PBEsol predicts that Ga2 Mn2 Y1 [P4/nmm] has a density of 6.530 g/cm3, a ⟨d_NN⟩ of 2.576 Å, a unit cell dimension a of 3.992 Å, a lattice parameter c of 10.79 Å and a mean radius of the first coordination shell around the manganese site of 2.481 Å.
r²SCAN gives Mg1 Pb4 S2 Se3 [R-3m] an average volume per atom of 26.5 Å³/atom.
r²SCAN gives PtSnMoSe6 [P3m1] an electronic DOS in a window of about ±0.2 eV centered on the Fermi energy of 0.180 states/eV per atom.
HSE06 gives In2Al4As5Sb [P3m1] a calculated energy gap of 1.05 eV.
r²SCAN predicts that La1 Rh2 Sc1 Te2 [P-4m2] has a formation enthalpy of -1.20 eV atom⁻¹.
LAK predicts that Co1 Ni1 [Pm-3m] has an electronic DOS in a window of about ±0.2 eV centered on the Fermi energy of 0.981 states/eV per atom, a ⟨v_F⟩ of 4.063 10⁵ m/s, a spin polarization near E_F of -72.53 % and a highest spin moment of any atom of 2.019 μ_B. In the lab, Co1 Ni1 (alloy, Fm-3m) shows an ordered moment of 1.8 μB (for Co, neutron diffuse scattering).
r²SCAN gives Co4 Fe1 Sn5 [P4/mmm] an electronic DOS in a window of about ±0.2 eV centered on the Fermi energy of 0.330 states/eV per atom, a spin polarization near E_F of -19.36 % and a highest spin moment of any atom of 1.443 μ_B.
r²SCAN gives Au3 Mn1 Na1 Te4 [P-43m] a density of 7.201 g/cm3, a ⟨d_NN⟩ of 2.729 Å, a unit cell dimension a of 6.479 Å and a mean distance d_avg of the 4 nearest atoms from the Mn site of 2.666 Å.